Computed values

## Hg2ThOF6 [Fd-3m]
r2SCAN results
magnetic moment: 0.0 μB per atom

## NiMnAc2O6 [R-3]
PBE+U results
volume: 13 Å³ per atom

## LiPtAs [Cmcm]
r2SCAN results
formation energy: -0.6 eV per atom

## Bi3O4Br2 [Cmmm], spin polarisation off
r2SCAN+rVV10 results
density: 8.54 g/cm³
cohesive energy: 3.63 eV/atom

## NaMnCr2O6 [C2/c]
PBE results
volume: 12 Å³ per atom

## Ti2CSe [P63/mmc]
r2SCAN results
calculated band gap: 0.0 eV

## As2SO6 [P21212]
r2SCAN+rVV10 results
density: 3.68 g/cm³
energy above competing phases: -28 meV/atom
cohesive energy: 4.25 eV/atom

## ZnIn2SnSb4 [I-42m]
r2SCAN+rVV10 results
volume: 33 Å³ per atom

## Os2Si3C [I-4m2]
r2SCAN results
density: 10.92 g/cm³
energy above competing phases: 463 meV/atom
cohesive energy: 6.22 eV/atom
states at Fermi level: 0.19 per eV per atom

## CoF3 [C2221]
r2SCAN+U results
volume: 11 Å³ per atom
experiment: CoF3 (R-3c): volume = 12.09 Å³/atom (diffraction)

## natisite-type Li2VSiO5
r2SCAN results
formation energy: -2.7 eV per atom

## LaBC2N2 [R-3m]
r2SCAN results
density: 3.17 g/cm³
energy above competing phases: 805 meV/atom
cohesive energy: 6.06 eV/atom